## Ca5Cu2Ir2O12 in No. 1
r2SCAN+U results
formation energy: -2.04 eV per atom

## ScHf2ZrAs4 in No. 10
r²SCAN results
formation energy: -1.27 eV per atom

## ScNi2Al in P63/mmc
r²SCAN results
formation energy: -0.54 eV per atom

## HfP2 in No. 140
r²SCAN results
formation energy: -1.02 eV per atom

## CrB-type SrSi in Cmcm
r²SCAN results
formation energy: -0.55 eV per atom
experiment: formation enthalpy -103.4 kJ/mol (powder, 298 K, Knudsen effusion mass spectrometry and weight loss)

## AgBiP2O7 in P21/c
r²SCAN results
formation energy: -1.92 eV per atom

## NbRh3In2 in No. 123
r²SCAN results
formation energy: -0.49 eV per atom

## Ti3Ni2Au in No. 164
r²SCAN results
formation energy: -0.39 eV per atom